Calculated properties

Q: What does BEEF-vdW give for HfZrSi in Ima2?
A: The density of states within about 0.2 eV of the Fermi level is 0.455 states/eV per atom.

Task: estimate the r2SCAN result for Lu2BaAs2 in I4/mmm.
Answer: density of states within about 0.2 eV of the Fermi level 0.811 states/eV per atom, Drude plasma energy (mean over directions) 3.078 eV, Drude plasma energy (in the basal plane) 2.975 eV, Drude plasma energy (along c) 3.274 eV, resistivity times mean free path, ρλ (mean over directions) 19.68 10⁻¹⁶ Ω m² and resistivity times mean free path, ρλ (in the basal plane) 18.49 10⁻¹⁶ Ω m²

Q: What does HSE06 give for Sn2ZnZr in P4/mmm?
A: The density of states within about 0.2 eV of the Fermi level is 0.459 states/eV per atom, the mean Fermi velocity is 7.550 10⁵ m/s, the shear modulus (Hill average) is 18.09 GPa, the Young's modulus (Hill average) is 50.71 GPa, the elastic constant C11 is 93.33 GPa and the elastic constant C12 is 88.16 GPa.

Q: What does WC give for Co3ScB2 in P6/mmm (under uniaxial strain of +3% in the [11-20] direction)?
A: The density of states within about 0.2 eV of the Fermi level is 0.529 states/eV per atom.

Task: estimate the PBEsol result for FeCaO3 in Pm-3m (keeping the BaFeO3 lattice).
Answer: density of states within about 0.2 eV of the Fermi level 0.235 states/eV per atom, spin polarisation near the Fermi level -26.11 % and largest spin moment on one atom 2.930 μB
In experiments on FeCaO3 (Pnma), the ordered moment is 3.5 μB (for Fe, the larger of two Fe moments, in a spiral model, at 15 K, by neutron diffraction, on a powder).

Q: What does PBEsol give for Rh5W3 in Amm2 (under 4.5 GPa)?
A: The density of states within about 0.2 eV of the Fermi level is 0.773 states/eV per atom.

Task: estimate the vdW-DF-cx result for BiSn2SbSe5 in R3m.
Answer: density of states within about 0.2 eV of the Fermi level 0.132 states/eV per atom

Task: estimate the HSE06+D3(BJ) result for WSeTe in C2/m (-3% biaxial strain in the (100) plane).
Answer: density of states within about 0.2 eV of the Fermi level 0.199 states/eV per atom, energy relative to the unstrained cell 27.81 meV/atom and mean in-plane stress, positive in tension -7.062 GPa

Q: What does PBEsol give for Rh3TiZr2 in P4/mmm?
A: The density of states within about 0.2 eV of the Fermi level is 0.959 states/eV per atom, the Drude plasma energy (mean over directions) is 4.178 eV, the Drude plasma energy (in the basal plane) is 4.716 eV, the Drude plasma energy (along c) is 2.811 eV, the resistivity times mean free path, ρλ (mean over directions) is 10.23 10⁻¹⁶ Ω m² and the resistivity times mean free path, ρλ (in the basal plane) is 8.146 10⁻¹⁶ Ω m².

Task: estimate the LDA result for Pt (under uniaxial strain of +2% in the [001] direction).
Answer: density of states within about 0.2 eV of the Fermi level 1.732 states/eV per atom, mean Fermi velocity 4.418 10⁵ m/s, energy relative to the unstrained cell 3.134 meV/atom and uniaxial stress, positive in tension 3.453 GPa

Q: What does optB88-vdW give for AuAs in Imma (keeping the AuP lattice)?
A: The density of states within about 0.2 eV of the Fermi level is 0.034 states/eV per atom.

Task: estimate the SCAN+rVV10 result for Ga5N2AsSb2 in Cm.
Answer: density of states within about 0.2 eV of the Fermi level 0.079 states/eV per atom